Benchmark for BaYbCo4O7 (Pna21)

Volume
- expt.: 13.34 Å³/atom (diffraction)
- calculated, r²SCAN+U: 13.43 Å³/atom